Simulation summary

ordered GaAs0.5Sb0.5, slab cut parallel to the (11-20) plane, film thickness ~8 Å, {110}-oriented with respect to the parent cubic axes, P in place of the outermost As
functional: r2SCAN
theoretical bandgap: 1.1 eV

rutile-type silicon dioxide, (001) surface, d_slab = 6.7 Å
functional: HSE06@PBE
theoretical bandgap: 4.3 eV
experimental value: bulk SiO2 (P42/mnm): optical gap = 8.75 eV (single crystal, 290 K, optical absorption threshold)

Sn2GeSi [P3m1], (11-20) surface, 8.6 Å film, hydrogen-capped
functional: LDA
theoretical bandgap: 0.9 eV

Hf2ZrSiO8 [#82]
functional: PBE
theoretical bandgap: 4.3 eV